Simulation summary

cubic Ga2Si2O7 in Fd-3m, pressurized to 6 GPa by CHGNet 0.3.0 (machine-learned potential) -> average volume per atom 9 Å3/atom
orthorhombic AgFeSiO4 in Pnma by PBE+U -> magnetic moment per atom 0.0 μB per atom
orthorhombic Al2B4N3P3 in Amm2 by PBE+D3(BJ) -> electron effective mass 0.50 mₑ
HfTaTi2Si4 in Pmm2, at 6 GPa by PBE -> lattice parameter a 3.626 Å, b lattice parameter 7.504 Å, c 4.444 Å, density 7.792 g cm⁻³, mean nearest-neighbour (NN) spacing 2.583 Å, shortest bond length from Ti to its first coordination sphere 2.548 Å
C, free-standing 2D crystal, ε_biax = +1% in plane by HSE06 (remark: doubtful) -> work function 4.3 eV
trigonal Mo2SSe2Te in P3m1 by vdW-DF-C09 -> heat of formation -0.6 eV per atom
hexagonal GaN in P-6m2 by PET-MAD-S 1.6 (machine-learned potential) -> average volume per atom 10 Å3/atom [expt.: GaN (P63mc): volume 11.52 Å³/atom (diffraction)]
cubic BaZrO3 in Pm-3m, +3% equibiaxial strain in (001) by AM05 -> total energy per atom referenced to zero strain 25.99 meV atom⁻¹, avg. in-plane stress (+ = tension) 8.945 GPa
PbSrNb2O6 in P4/mmm by SCAN -> density of states N(E) averaged over approximately EF ± 0.2 eV 0.320 states/eV per atom
trigonal YScGaN3 in P3m1 by WC -> average volume per atom 12 Å3/atom
tetragonal HfNbO4 in P-4m2 by MACE-MPA-0 (machine-learned potential) (remark: without LO-TO splitting) -> maximum zone-center phonon frequency (no LO-TO splitting) 603 cm⁻¹
HfSe2 in Pa-3 by optB88-vdW -> average volume per atom 24 Å3/atom
6H-SiC in P63mc, started as P63mc (form 2) by GW (G0W0 from PBE) -> calculated band-gap energy 2.9 eV [expt.: band gap 3.0 eV (6H, UV-Vis-NIR transmission)]
Ni2Cu3 in C2/m, -3% biaxial strain in the (001) plane by PET-OMAD-S (machine-learned potential) -> average volume per atom 11 Å3/atom
cubic SrZrO3 in Pm-3m, fixed SrTiO3 cell by optB88-vdW -> calculated band-gap energy 3.6 eV
Co3PtSi4 in R3 by LDA -> density of states N(E) averaged over approximately EF ± 0.2 eV 0.425 states/eV per atom
trigonal Zr2VSe3Te3 in P3m1 by PBE+D3(BJ) -> density of states N(E) averaged over approximately EF ± 0.2 eV 0.466 states/eV per atom, spin polarization near the Fermi level 43.54 %, maximum local spin moment 1.279 μB
monoclinic Cd4Te3S in Cm by r2SCAN -> electron effective mass 0.11 mₑ
orthorhombic AlTaO4 in Cmc21, -1.5% equibiaxial strain in (001) by PET-OMat-S (machine-learned potential) -> total energy per atom referenced to zero strain 4.960 meV atom⁻¹, avg. in-plane stress (+ = tension) -4.375 GPa
MnCo6Pt in P4/mmm, +0.75% biaxial strain in the (100) plane by PBEsol -> magnetic moment per atom 1.2 μB per atom
tetragonal CdAl7 in P4/mmm by PBE -> density of states N(E) averaged over approximately EF ± 0.2 eV 0.421 states/eV per atom
orthorhombic Hf2SnSiO8 in Cmm2, -0.75% equibiaxial strain in (010) by PBE -> calculated band-gap energy 2.8 eV
tetragonal Ge2ZrSiN4 in I-4 by r2SCAN -> average volume per atom 14 Å3/atom
orthorhombic Co3NiSi8 in Cmmm by PBE -> average volume per atom 13 Å3/atom